DFT (PBEsol) run on WO3 (space group Pm-3m) finished: volumetric mass density = 6.973 g/cm^3, ⟨d_NN⟩ = 1.904 angstrom, lattice parameter a = 3.808 angstrom, shortest interatomic distance involving W = 1.904 angstrom; vs experimental value: a = 3.772 Å (powder); WO3 (P21/c): density 7.16 g/cm³
PBEsol+D3(BJ) run on Al3B5N8 (space group Cm), +2% strain applied along the [100] axis (remark: doubtful) finished: orientationally averaged effective hole mass (harmonic average) = 0.771 m0
DFT (PBE) run on CaSrTi2O6 (space group P4/mmm) finished: conduction-band effective mass = 0.57 m0
DFT (PBE) run on K2NaAsCl6 (space group Fm-3m), at p = 4 GPa finished: calculated E_gap = 3.03 eV
MS2 run on In3Au (space group Fm-3m) (remark: doubtful: it includes the strain energy of another functional's geometry) finished: ΔE_f = 0.01 eV atom⁻¹
DFT (PBEsol) run on MgZr (space group P-6m2) finished: volume = 21.6 Å3/atom
DFT (PBE) run on Ag3PO4 (space group C2/c), +1% biaxial strain parallel to (010) finished: volume = 14.6 Å3/atom; vs experimental value: unstrained Ag3PO4 (P-43n): volume 13.68 Å³/atom (diffraction)
LDA (VWN) run on Pb2TiSnO6 (space group Fm-3m) finished: calculated E_gap = 2.59 eV
PET-MAD-S 1.6 (machine-learned potential) run on 10H-ZnS finished: volume = 19.6 Å3/atom; vs experimental value: volume 19.76 Å³/atom (10-layer polytype, diffraction)
rev-vdW-DF2 run on HfZrSe2Te2 (space group P-3m1) finished: calculated E_gap = 0.00 eV
DFT (r2SCAN) run on HfSn3O8 (space group Pmmm), at p = 1.5 GPa finished: orientationally averaged effective hole mass (harmonic average) = 0.959 m0
revPBE run on InAl5P6 (space group Cm) (remark: doubtful) finished: conduction-band effective mass = 0.36 m0